DFT results

r²SCAN predicts that Ni2Ga2Ge (02-21) (space group P-3m1) (without spin polarization) has a work function of 4.5 eV.
r2SCAN+rVV10, without spin-orbit coupling, over all directions gives wurtz-stannite AgCd2GaS4 an effective mass of electrons of 0.18 m_0.
r2SCAN+rVV10 gives Sc3Bi2Se (102) (space group Fddd) a work function of 3.7 eV.
r2SCAN+U predicts that Fe7(BP4O16)(PO4)4 (space group P1) (remark: the magnetic order is undecided) has a net magnetic moment μ of 0.1 Bohr magnetons per atom.
r2SCAN+rVV10 gives Bi8OsSb3S16Br4 (space group C2/m) a largest site-resolved magnetic moment of 0.27 μB, a magnetic polarization J of 0.00 T and an E(lowest non-FM order) − E(FM) of -11 meV per magnetic atom.
r²SCAN gives Pt7Cd (space group Fm-3m) a shear modulus of 62 GPa and a Young's modulus of 171 GPa.
HSE06, as a correction to r2SCAN+rVV10 gives AgInTe2 (110) (space group I-42d) an ionisation energy (IE) of the most stable crystal face calculated with HSE06 of 5.41 eV and a depth of the HSE06 conduction band minimum below the vacuum level of 4.29 eV.
r2SCAN+rVV10 predicts that Rb2TeCl4 (space group I4/mmm) has a ΔEf of -1.6 eV per atom.
r²SCAN predicts that CoTh3Te2 (space group C2/m) has an incompressibility of 68 GPa.
r2SCAN+rVV10 gives MoAs (21-31) (space group P-6m2) a surface energy σ of 2.0 J/m².
HSE06, as a correction to r2SCAN+rVV10 predicts that cubic Na2WO4 (100) (remark: about 0.7 eV more on a face of like energy) has an ionization energy (HSE06) of 7.71 eV and a HSE06 electron affinity of the most stable surface of 0.89 eV.
r²SCAN gives the (110) surface of Li2In2SiSe6 (space group Cc) (remark: perhaps lowered by a distortion) a surface energy σ of 0.4 J/m².
r²SCAN predicts that FeCoSi (space group Pnma) has an incompressibility of 187 GPa.
r²SCAN predicts that FePt5 (010) (space group Cmmm) has a work function of 5.4 eV.
rev-vdW-DF2 gives Pm2SCl2 (space group R-3m) a cell volume per atom of 26 Å^3/atom.
a fit to the RPA's screening (on r2SCAN's bands) gives β-Ga2O3 (space group C2/m) an inverse range of the dielectric screening of 1.46 Å⁻¹.
r2SCAN+rVV10 gives the (01-18) surface of Sc4Sb3S (space group R-3m) a surface energy σ of 0.7 J/m².
r²SCAN gives Zr3Ni (space group Cmcm) a cell volume per atom of 20 Å^3/atom.
HSE06+D3 gives Sn8(SCN)7(SeCN)F8 (space group Cm) a net magnetic moment μ of 0.0 Bohr magnetons per atom.
r2SCAN+rVV10 gives SrAcBi6 (space group P4/mmm) a net magnetic moment μ of 0.0 Bohr magnetons per atom.
r²SCAN gives YTi4N5 (space group I4/m) a ΔEf of -1.8 eV per atom.
r²SCAN predicts that La6ZnSi2 (space group Immm) has a calculated density of 5.80 g/cc, an energy above the convex hull of competing phases of 30 meV/atom, an atomisation energy per atom of 4.27 eV per atom and a density of states at the Fermi level of 0.79 per eV per atom.
band alignment in G0W0 (on r2SCAN's bands) predicts that layered perovskite Ca3Ti2O7 (100) has an ionisation energy of the most stable surface (G₀W₀) of 5.60 eV and an EA (G0W0) of 1.13 eV.
r2SCAN+rVV10 predicts that Mg2Al2Te2S3 (0001) (space group P-3m1) has a VBM depth below vacuum of 5.6 eV.
r2SCAN+rVV10 predicts that Pd5AgSi (space group P4/mmm) has a calculated density of 10.43 g/cc, an energy above the convex hull of competing phases of 28 meV/atom, an atomisation energy per atom of 4.66 eV per atom and a density of states at the Fermi level of 0.35 per eV per atom.
r²SCAN gives SrSn2O3 (space group Pcca) a net magnetic moment μ of 0.0 Bohr magnetons per atom.
PBEsol ΔSCF, scaled to measurement gives LiSr2O2Cl (space group R-3m) a predicted lowest Ce³⁺ 4f → 5d excitation energy of 3.00 eV.
GGA-PBEsol predicts that Nb4GaB (space group P4/mcc) has a cell volume per atom of 15 Å^3/atom.
r²SCAN gives GeSb2O6 (space group Pnma) (without spin polarization) a cell volume per atom of 13 Å^3/atom.
GGA-PBEsol predicts that Cr3Si4 (space group I4/mmm) has a net magnetic moment μ of 0.0 Bohr magnetons per atom.
HSE06 gives Cd2ZnO3 (space group Cmc21) a ΔEf of -1.2 eV per atom.
r²SCAN gives TbNi4Si (201) (space group Cmmm) (without spin polarization) a work function of 4.2 eV.